hcp Cu, (0001) in-plane biaxial strain of +1% by PBE → N(E) within ~0.2 eV of EF 0.325 states/eV per atom, average vF 9.907 10⁵ m/s, energy relative to the unstrained structure 2.490 meV atom⁻¹, mean in-plane stress σ∥ (positive = tensile) 2.548 GPa
Mo3ReS4Se4 (P3m1), biaxially strained by -2.25% in the (0001) plane, cell otherwise fixed by r2SCAN+rVV10 → N(E) within ~0.4 eV of EF 0.200 states/eV per atom, electron spin polarization in an energy window around EF 41.71 %, highest spin magnetic moment among all atomic sites 0.680 μ_B
ordered Mg0.6Zn0.4S (Immm), under uniaxial strain of -3% in the [010] direction by PBEsol → unit-cell edge length a 3.648 Å, unit-cell parameter b 4.968 Å, unit-cell parameter c 18.21 Å, D_calc 3.662 g/cm3, average nearest-neighbor distance ⟨dNN⟩ 2.484 Å, minimum first-shell distance around Mg 2.484 Å
TaTiW5Mo (R3m) by LDA → theoretical bandgap 0.00 eV
Ba2HfZrS6 (P-3m1) by PBE → cell volume per atom 25.9 Å3/atom
Ca2Hg3Si (R-3m) by PBE+D3(BJ) (remark: without LO-TO splitting) → highest phonon wavenumber at q = 0 (without LO–TO splitting) 234 cm^-1
ordered Sn0.125Si0.875C (Pm), [010]–[001] shear strain: +4.5% by PBE → theoretical smallest direct gap 1.579 eV
SnGe4Te5 (Cm), +1.2% biaxial strain in the (001) plane by r²SCAN → unit-cell edge length a 7.443 Å, unit-cell parameter b 21.52 Å, unit-cell parameter c 4.413 Å, D_calc 5.919 g/cm3, average nearest-neighbor distance ⟨dNN⟩ 2.853 Å, minimum first-shell distance around Te 2.822 Å
β-NiAl, at a pressure of 5 GPa by LDA → cell volume per atom 11.1 Å3/atom [experiment: NiAl (Pm-3m) at ambient pressure: volume = 11.96 Å³/atom (diffraction)]
ordered Ge0.5Si0.5C (P3m1) by PBE → cell volume per atom 11.3 Å3/atom
Ti2Mo2CN3 (P3m1) by optB88-vdW (remark: doubtful) → N(E) within ~0.2 eV of EF 0.612 states/eV per atom, electron spin polarization in an energy window around EF -12.45 %, highest spin magnetic moment among all atomic sites 0.493 μ_B
InScZnO4 (R3m) by MACE-MPA-0 (machine-learned potential) → cell volume per atom 13.1 Å3/atom